Crystal, Space group, System, Method, Remark, Result, experimental value
ordered In0.5Ga0.5P0.5As0.5, R3m, -, B3LYP, -, calculated smallest direct gap 1.075 eV, -
ordered Na2MgSe0.5S1.5, P1, -, SevenNet-l3i5 (machine-learned potential), -, transverse speed of sound in a polycrystal 2.418 km/s; elastic Debye temperature 270.6 K, -
ScBiFe2O6, R3, no spin, AM05, -, density of states within about 0.2 eV of the Fermi level 0.895 states/eV per atom, -
HfGeO4, Cmmm, -, WC, -, formation energy -2.56 eV/atom, -
HfSnO4, P-4m2, -, PBE, -, electron effective mass 0.30 m_e, -
Ga4Al3As7, R3m, -, PBEsol, -, volume 22.8 Å³/atom, -
NbWMo2Se8, Pmm2, -, optB88-vdW, doubtful: it includes the strain energy of another functional's geometry, formation energy -0.64 eV/atom, -
Mn4TiVO8, P1, -, PBE+U, -, volume 12.0 Å³/atom, -
4H-SiC, -, -, r2SCAN, -, electron effective mass 0.35 m_e, "electron mass = 0.36 m_e (4H, 300 K)"
Hg4MnB2O6, Pnnm, -, PBE+U, -, volume 16.2 Å³/atom, -
ordered HfS1.75Se0.25, R3m, -, HSE06, -, calculated smallest direct gap 1.120 eV, -
ordered Ga0.625Al0.375S, P3m1, on the lattice of Ga5Al3Se8, PBE0@PBE, -, calculated smallest direct gap 2.549 eV, -
PbSi5C6, P31m, -, GFN1-xTB (tight binding), -, electron effective mass 0.77 m_e, -
Sr2TiMnO6, P4/mmm, at 8 GPa, PBE, not the ground state, volume 11.3 Å³/atom, -
ordered PbHf0.5Ti0.5O3, Amm2, -, MACE-MPA-0 (machine-learned potential), -, volume 14.0 Å³/atom, -
Zn6S3SeTe2, Pmm2, -, LDA, -, formation energy -0.68 eV/atom, -
ScVI6, P-31m, -, PBE+D3(BJ), -, magnetic moment 0.25 μB/atom, -
InGaS3, C2/m, "+1% biaxial strain in the (001) plane, other dimensions held", HSE06@PBE, -, calculated band gap 1.60 eV, unstrained InGaS3 (P61): band gap = 2.73 eV (imaging spectroscopic ellipsometry)
BeS, P42/mnm, -, r2SCAN, -, density 2.253 g/cm³; mean distance to the nearest neighbour 2.088 Å; lattice constant a 5.913 Å; lattice constant c 3.463 Å; mean distance from the S site to its 4 nearest neighbours 2.112 Å, "BeS (ZnS type, F-43m): density = 2.36 g/cm³"
SrMgF4, Cmc21, -, PBE, -, lowest optical phonon at the zone centre (negative if imaginary) 56.50 cm⁻¹; mean electronic relative permittivity 2.149; long-wavelength refractive index (mean over directions) 1.466, -
InAl2P3, P3m1, -1.2% biaxial strain in the (0001) plane, PBEsol, -, lowest optical phonon at the zone centre (negative if imaginary) 62.09 cm⁻¹; mean electronic relative permittivity 9.001, -
ordered Sn0.3125Ge0.0625Si0.625, P2, +2% biaxial strain in the (100) plane, HSE06, -, calculated smallest direct gap 0.323 eV, -
CdSrHg2, Fm-3m, -, PBEsol, -, calculated band gap 0.00 eV, -
2H-MoTe2, -, -2% uniaxial strain along [11-20], rev-vdW-DF2, -, "energy relative to the unstrained cell 4.021 meV/atom; uniaxial stress, positive in tension -2.544 GPa", -